First-principles data

Ba$_{2}$CrF$_{6}$ (P2$_{1}$/c, monoclinic) | r²SCAN+U | computed VBM–CBM gap: 2.74 eV
CuMgP$_{2}$O$_{7}$ (C2, monoclinic) | HSE06 | computed VBM–CBM gap: 3.94 eV
Ca$_{6}$Ag$_{2}$P (P2$_{1}$/c, monoclinic) | HSE06 | computed VBM–CBM gap: 0.00 eV
C$_{21}$H$_{19}$P (P1, triclinic) | HSE06 | computed VBM–CBM gap: 3.60 eV
Sr$_{2}$NiMoO$_{6}$ (I4/m, tetragonal) | HSE06 | computed VBM–CBM gap: 3.45 eV [measured: Sr2NiMoO6 (I4/m): band gap = 2.1 eV (nanostructure, optical absorption)]
FeNi$_{15}$Ge$_{4}$ (P4/mmm, tetragonal) | r2SCAN | computed VBM–CBM gap: 0.00 eV
InSb$_{3}$F$_{18}$ (P$\bar{3}$c1, trigonal) | r²SCAN+rVV10 | computed VBM–CBM gap: 4.66 eV
Rh2ZnAl (P4/mmm) | r2SCAN | computed VBM–CBM gap: 0.00 eV
Cs$_{3}$KCd$_{2}$Br$_{8}$ (P$\bar{3}$m1, trigonal) | HSE06 | computed VBM–CBM gap: 4.67 eV
C$_{7}$H$_{5}$CdN$_{3}$S$_{2}$ (P2$_{1}$/c, monoclinic) | HSE06 | computed VBM–CBM gap: 4.32 eV
CaScInCl$_{6}$ (P$\bar{3}$1c, trigonal) | HSE06 | computed VBM–CBM gap: 3.55 eV
Ag$_{2}$NiF$_{6}$ (P4$_{2}$/mnm, tetragonal) | HSE06 | computed VBM–CBM gap: 1.37 eV
Pu$_{3}$I$_{3}$Cl$_{5}$ (Amm2, orthorhombic) | HSE06 | computed VBM–CBM gap: 0.00 eV
α-Li$_{3}$AlH$_{6}$ | HSE06 | computed VBM–CBM gap: 4.70 eV
PbZn(SeO4)2 (R-3) | HSE06 | computed VBM–CBM gap: 5.13 eV
Sr$_{4}$Ca$_{4}$CuCo$_{7}$O$_{24}$ (Cm, monoclinic) | HSE06 | computed VBM–CBM gap: 0.00 eV